crystal; space group; system; experiment; method; remark; result
Ni2RhSc4; R-3m; -; -; SevenNet-l3i5 (machine-learned potential); -; atomic volume 18 Å³/atom
GaZr4Si; P4/mcc; (101) surface, 6.2 Å thick; -; HSE06; -; WF 3.4 eV
W4VNb5; P4/mmm; (110) surface, 9.0 Å thick; -; HSE06; doubtful: it includes the strain energy of another functional's geometry; surface energy per unit area 2.8 J/m^2
TaWMo2S8; Pm; neutral Mo-on-S antisite (site 5 of 8), 24-atom cell, from the pure elements; -; SOGGA11; doubtful: it includes the strain energy of another functional's geometry; E_f 3.1 eV
IrFe8; I4/mmm; (110) surface, 12.1 Å thick; -; r2SCAN; -; WF 4.8 eV
ordered K1.5Na0.5AuBi; Pm; substitutional In on the Au site, 1 of 8 replaced; -; r2SCAN; doubtful; calculated largest energy gap near the Fermi level 0.237 eV
RuSc6TeSe; P-6; -; -; PBEsol; -; ΔE_f -0.8 eV per atom
AgPdSr2; Fm-3m; (110) surface, 5.3 Å thick; -; HSE06; -; calculated E_g 0.0 eV
RbNa2SbO4; I-42m; -; -; HSE12s; -; calculated E_g 4.8 eV
Ge2Si5C; Cm; substitutional B on the Si site (site 4 of 5), 1 of 30 replaced; -; HSE06; -; substitution energy 2.0 eV
Al6CoRh2Ru3; Immm; -; -; MACE-MPA-0 (machine-learned potential); -; bulk modulus K 208 GPa
Bi3Ga3Y10; P-62m; neutral Ar at an interstitial site, 32-atom simulation cell; -; BEEF-vdW; -; electronic density of states near the Fermi level (within about 0.4 eV) 0.784 states/eV per atom
Hf6CN; P-31c; neutral H at an interstitial site, 32-atom simulation cell; -; r2SCAN; -; max. displacement of host atoms 0.019 Å
Co6Mn5Ge; Immm; neutral missing Mn atom (site 1 of 3), 24-atom simulation cell; -; r2SCAN; -; "electronic density of states near the Fermi level (within about 0.4 eV) 0.760 states/eV per atom; near-E_F spin polarization 7.48 %; total spin moment m_s of the cell 45.12 μB; maximum local spin moment 3.265 μB"
Ga3AgAs2Se2; P-4m2; substitutional Pb on the Ga site (next to 2 As and 2 Se), 1 of 12 replaced; -; HSE06; doubtful: it includes the strain energy of another functional's geometry; substitution energy 1.8 eV
ordered SnSi2.5Ge0.5C3; R3m; -; -; PET-MAD-S 1.6 (machine-learned potential); -; "C44 94.18 GPa; ν_VRH 0.235; empirical-model Hv 16.08 GPa"
RhLa2Se; R-3m; -; -; PBEsol; -; electronic density of states near the Fermi level (within about 0.4 eV) 0.517 states/eV per atom
orthorhombic magnesium germanium nitride; Pna21; -; MgGeN2 (Pna21): band gap 4.28 eV (film, optical transmittance); PBE0; -; "calculated largest energy gap near the Fermi level 4.858 eV; calculated energy separation between the highest filled and lowest empty states 4.858 eV"
Zr3Si2Ge; C2/c; -; -; PET-OMAD-S (machine-learned potential); -; ΔE_f -1.0 eV per atom
Hf3Mn2Fe; P4/mmm; -; -; PBEsol; -; "electronic density of states near the Fermi level (within about 0.2 eV) 0.862 states/eV per atom; near-E_F spin polarization -52.79 %; G_Hill 76.56 GPa; Hill Young's modulus E_H 200.3 GPa; C11 314.7 GPa; C12 108.5 GPa"
Cr4W; I4/m; (110) surface, 13.7 Å thick; -; PBEsol; -; electronic density of states near the Fermi level (within about 0.2 eV) 0.776 states/eV per atom
NbTa4Ti3C4; P3m1; substitutional Sc on the Ti site (site 1 of 3), 8.33% Sc-doped; -; PBEsol; -; electronic density of states near the Fermi level (within about 0.4 eV) 0.683 states/eV per atom
AlGa2MgCa; I-4m2; -; -; MS0; -; electronic density of states near the Fermi level (within about 0.2 eV) 0.234 states/eV per atom
Al3Ru2Mg; P4/mmm; -; -; r2SCAN; -; "a-axis length 3.074 Å; c 9.343 Å; crystal density 5.780 g/cm3; ⟨d_NN⟩ 2.594 Å; shortest interatomic contact 2.504 Å"